First-principles data

Rb2InH5 in I4mm / HSE06 hybrid DFT / enthalpy of formation -0.1 eV per atom
Cs2PbCl6 in P-3m1 / r2SCAN meta-GGA / conduction-band effective mass 0.73 m_0
monoclinic tungsten diphosphide, ε_[100] = -1.5%, uniaxial / PET-MAD-S 1.6 (machine-learned potential) / average volume per atom 15 Å³ per atom; vs measured: unstrained WP2 (C2/m): volume = 14.60 Å³/atom (diffraction)
Hf₂Sc₉Zr in Immm, ε_[010] = -2.25%, uniaxial / DFT (PBEsol) / min. optical phonon freq. at Γ (imag. as negative) 77.90 cm⁻¹
BiCsF₆Rb₂ in R3 / PBEsol+D3(BJ) / average volume per atom 22 Å³ per atom
Cl₄La₄SSe₃ in Pm, (001) in-plane biaxial strain of -1.2% / r2SCAN meta-GGA / maximum distance from Cl to its first-shell neighbors 3.740 angstrom / strain perpendicular to the (001) plane 1.029 %
BrClCs₂I₂Mg in Immm / r2SCAN meta-GGA / min. optical phonon freq. at Γ (imag. as negative) 32.66 cm⁻¹ / one-third of the trace of the high-frequency dielectric tensor 3.021 / mean long-wavelength refractive index 1.738
BaSrI2Br2 in Pmn21 / PET-OMat-S (machine-learned potential) / enthalpy of formation -2.1 eV per atom
HgS₂Te₂Zn₃ in R3m / DFT-LDA / enthalpy of formation -0.5 eV per atom
BaZnGa2Al in I-4m2 / r2SCAN meta-GGA / lattice parameter along the a axis 4.452 angstrom / c-axis lattice parameter 11.15 angstrom / theoretical density 5.548 g/cm^3 / mean nearest-neighbour (NN) spacing 2.810 angstrom / minimum first-shell coordination distance d_min of Al 2.657 angstrom / maximum distance from Al to its first-shell neighbors 2.657 angstrom
Al₂C₄TaTi₅ in P3m1 / DFT (PBEsol) / room-temperature resistivity 37 μΩ-cm
Cs₃F₂I in P-3m1 / HISS / theoretical E_gap 4.7 eV
CuRuVZn in F-43m / MACE-MPA-0 (machine-learned potential) / min. optical phonon freq. at Γ (imag. as negative) 154.3 cm⁻¹
O₆P₂Pd in Pmna / r2SCANh / theoretical E_gap 3.3 eV
Nb2TaMo in C2/m, on the lattice of Nb2WMo / DFT-LDA / DOS near EF (about ±0.2 eV) 1.061 states/eV per atom / avg. Fermi velocity vF 5.658 10⁵ m/s
AlGa₂Pd₂Y in P-3m1 / PET-OMat-S (machine-learned potential) / Hill shear modulus 33.17 GPa / VRH Young's modulus 88.97 GPa / elastic stiffness coefficient c11 172.0 GPa / elastic stiffness coefficient c12 83.89 GPa / elastic stiffness coefficient c13 60.99 GPa / elastic stiffness coefficient c33 112.8 GPa